Calculated properties

Compound & Symmetry & System & Functional & Remark & Result & expt. \\
\hline
SnSSe & P-3m1, No. 164 & two-dimensional crystal, 4L & LDA & - & ionization potential (IP) 5.95 eV & - \\
Ba₂SrZrTi₂O₉ & P-3m1, No. 164 & - & mBJ & - & calculated bandgap 3.10 eV & - \\
Fe₂CoNi & P4/mmm, No. 123 & (110) surface plane, d_slab = 8.1 Å & LDA & doubtful: the cells may differ in a second way, such as a distortion that only some of them made, so their differences needn't come from the stated change & density of states within about 0.2 eV of the Fermi energy 0.988 states/eV per atom; spin polarisation in the vicinity of the Fermi level -53.47 %; maximum site-projected spin moment 2.737 μ_B & - \\
WS₂ & P6₃/mmc, No. 194 & two-dimensional crystal, 4L & LDA & - & ionization potential (IP) 5.35 eV & WS2 (R3m): ionisation energy 5.74 eV (film, 1 layer) \\
rock-salt AlN & - & - & GGA-PBE & - & bulk elastic modulus 247 GPa & bulk modulus 221 GPa (rock-salt, high-pressure phase, zero-pressure value, energy-dispersive XRD) \\
rhombohedral Bi₂Se₃ & - & two-dimensional crystal, 2L & HSE06 & - & calculated E_g^dir 0.941 eV & Bi2Se3 (tetradymite-type layered, R-3m): optical gap 0.52 eV (few layers, film, 6 layers, optical absorption) \\
YCu & Pm-3m, No. 221 & - & r²SCAN & - & density of states within about 0.2 eV of the Fermi energy 0.559 states/eV per atom; mean carrier speed at the Fermi energy 6.216 10⁵ m/s & - \\
Y₄AsPS₃ & P-6m2, No. 187 & - & r²SCAN & - & cell volume per atom 25.1 A^3/atom & - \\
Mg₂SiSe₆S & R3, No. 146 & - & PBE+D3(BJ) & - & bulk elastic modulus 30 GPa & - \\
InGa₄Sb₅ & Cm, No. 8 & - & GGA-PBEsol & - & calculated energy of the lowest unoccupied state relative to the highest occupied state 0.000 eV & - \\
Sr₂ScRuO₆ & R-3, No. 148 & - & HSE03 & - & magnetization M 0.30 μB/atom & - \\
Al₅InN₂P₄ & Pm, No. 6 & - & GGA-PBEsol & - & ΔH_mix relative to In₃NP₂ (Pm) and Al₃NP₂ (Pm) 21.71 meV atom⁻¹ & - \\
wurtzite InAs & P6₃mc, No. 186 & (11-20) surface plane, d_slab = 8.7 Å & LDA & doubtful: it includes the strain energy of another functional's geometry & E_surf 0.55 J/m^2 & InAs (F-43m): surface energy 0.43 J/m² (single crystal, (110) face, indentation) \\
HfZrSe₂Te₂ & P2/m, No. 10 & neutral V_Hf center, 24-atom supercell, referenced to the pure elements & PBE+D3(BJ) & - & E_f 4.97 eV & - \\
CaZnBiF & P4/nmm & (100) surface, 8.4 Å film & GGA-PBEsol & - & E_surf 0.46 J/m^2 & - \\
PtPdSi₂ & Pmc2₁, No. 26 & - & PET-OMAD-S (machine-learned potential) & - & bulk elastic modulus 172 GPa & - \\
Cs₃TlSn₂Cl₁₂ & P-4m2, No. 115 & - & LDA & doubtful: it includes the strain energy of another functional's geometry & formation enthalpy -1.67 eV atom⁻¹ & - \\
WC-type MoN & P-6m2, No. 187 & - & GGA-PBE & - & cell volume per atom 10.2 A^3/atom & MoN (P63mc): volume 10.01 Å³/atom (diffraction) \\
As₂Se₃ & C2/m, No. 12 & two-dimensional crystal, number of layers: 1 & PBE+D3 & - & calculated E_g^dir 0.958 eV & bulk As2Se3 (phase not stated): smallest direct gap 2.0 eV (single crystal, 300 K, optical absorption) \\
ilmenite-type LiNbO3 & R-3 & (0001) surface, 18.9 Å film & GGA-PBEsol & - & CBM depth below vacuum 2.76 eV & LiNbO3 (R3c): electron affinity 1.5 eV \\
Al₄GeO₈ & C2/m, No. 12 & (001) surface plane, d_slab = 15.1 Å & vdW-DF-cx & - & ionization potential (IP) 6.72 eV & - \\
CeZr₃O₈ & Pm-3m, No. 221 & - & MACE-MPA-0 (machine-learned potential) & - & bulk elastic modulus 223 GPa & - \\
MoCr₃B₄ & Amm2, No. 38 & - & GGA-PBE & - & density of states within about 0.4 eV of the Fermi energy 0.626 states/eV per atom & - \\
RbBSe₃ & P2₁/c, No. 14 & (001) surface plane, d_slab = 5.9 Å & r²SCAN & - & E_surf 0.23 J/m^2 & - \\